Within evGW0@r2SCAN, Ag on the Al site (Ag_Al) in rhombohedral perovskite BiAlO3 (1-in-8 replacement) (remark: doubtful) is found to have a calculated widest band gap in the vicinity of the Fermi level of 2.371 eV.
Cr substituting for V in Li3VOF5 [P1] (1 in 4) was studied in LDA+U, where its calculated widest band gap in the vicinity of the Fermi level equals 1.406 eV and its calculated HOMO-LUMO energy gap ΔEHL equals 0.789 eV.
P substituting for Se (site 2 of 5) in Cd4Zn2Se5Te [P3m1] (1 in 15) was studied in r2SCAN, where its calculated widest band gap in the vicinity of the Fermi level equals 0.717 eV and its calculated HOMO-LUMO energy gap ΔEHL equals 0.000 eV.
Within HSE06, orthorhombic Ga4Al3P7 [#44] is found to have a calculated widest band gap in the vicinity of the Fermi level of 2.274 eV and a calculated HOMO-LUMO energy gap ΔEHL of 2.274 eV.
Within DD-RSH-CAM, pyrite-type magnesium peroxide is found to have a calculated widest band gap in the vicinity of the Fermi level of 9.462 eV and a calculated HOMO-LUMO energy gap ΔEHL of 9.462 eV. In experiments on MgO2 (Pa-3), the optical gap is 4.41 eV (nanostructure, UV-Vis absorption).
A neutral missing Ba atom (v_Ba) (13-fold site) in tetragonal Ba5Bi2O2 [#123] (36-atom simulation cell) was studied in r2SCAN+rVV10, where its calculated widest band gap in the vicinity of the Fermi level equals 0.862 eV and its calculated HOMO-LUMO energy gap ΔEHL equals 0.000 eV.
Within Hartree-Fock, trigonal Ge5C [#164] (remark: doubtful) is found to have a calculated widest band gap in the vicinity of the Fermi level of 3.361 eV and a calculated HOMO-LUMO energy gap ΔEHL of 3.361 eV.
Within HSEsol, Mg8O2AsS5 [P1] (close pair) is found to have a calculated widest band gap in the vicinity of the Fermi level of 2.110 eV and a calculated HOMO-LUMO energy gap ΔEHL of 2.110 eV.